Ta5Al3B in P6_3/mcm, (21-30) face by DFT-r2SCAN → surface energy per unit area 2.6 J m-2
tetragonal Mg2TiO4 by DFT-r2SCAN → r2SCAN-BTE phonon thermal conductivity at room temperature, maximised over all directions 12.71 W/(m K)
Cd2V2O7 in C2/m by DFT-HSE06 → electronic part of the relative permittivity (εel) 3.88, minimum optical phonon frequency at q = 0 78 cm^-1, max. Gamma-point phonon frequency (incl. LO/TO splitting) 1015 cm^-1
RhB in P-6m2 by DFT-r2SCAN → magnetic moment per atom 0.0 μB per atom
LaGaSe2 in Pm by r2SCAN+rVV10 → compression modulus 65 GPa
HoMnGe in Pnma by DFT-r2SCAN (remark: 4f moments left out) → magnetic moment per atom 0.0 μB per atom
Hf4GaSi in P4/mcc, (201) face by DFT-r2SCAN → E_vac − EF 3.7 eV
MgV2O6 in P-1 by DFT-r2SCAN → compression modulus 90 GPa
TcSb2 in Pnnm by DFT-r2SCAN → modulus of rigidity 68 GPa, E 170 GPa
Li4SnSe4 in Pnma by HISS → HISS-predicted energy gap 2.94 eV, theoretical difference between the lowest direct and fundamental band gaps (E_dir − Eg) in HISS 0.10 eV
Ni3TeSe in R3 by r2SCAN+rVV10 → volume per atom 16 Å³/atom
La2O2Te in I4/mmm by DFT-r2SCAN → volume per atom 22 Å³/atom [measured: volume 22.13 Å³/atom (diffraction)]